Computed values

As measured, Bi4Se3 (R-3m) has a volume of 30.08 Å³/atom (diffraction). Bi4Se3 (R-3m, no. 166) was studied in DFT (PBEsol), where its volume equals 29.6 Å³ per atom.
Within r2SCAN meta-GGA, MgZrF6 (R-3, no. 148) (remark: without LO-TO splitting) is found to have a top optical phonon of 648 cm⁻¹.
Within r2SCAN+rVV10, TlPbTe2Cl2 (P4mm, no. 99) is found to have a least plasma energy over polarisations of 0.08 eV, a share of sunlight that a flat surface absorbs of 44 %, a plasmonic quality −ε1/ε2 at 1550 nm of 3.65, a reflectance at 1550 nm of 70 % and a contrast of the reflectance between polarisations at 1550 nm of 72 points.
Within r2SCAN meta-GGA, Pt3AuB (P-62m) is found to have a net moment of 0.00 μB per atom.
Within r2SCAN meta-GGA, NiP4 (I41/a, no. 88) is found to have a net moment of 0.00 μB per atom.
Within r2SCAN meta-GGA, In(SH)S (R3m, no. 160) is found to have a volume of 21.2 Å³ per atom.
Within r2SCAN meta-GGA, Hf2S3 (R3m) (remark: the magnetic order is undecided) is found to have a largest atomic moment of 0.24 μB, a magnetisation of 0.17 T, a size of the spin polarisation at Fermi level of 20 % and a lead of parallel spins over the best other order of 1 meV per magnetic atom.
NaAu3S2 (R-3m, no. 166) was studied in r2SCAN, of the electrons alone, where its refractive index equals 2.229.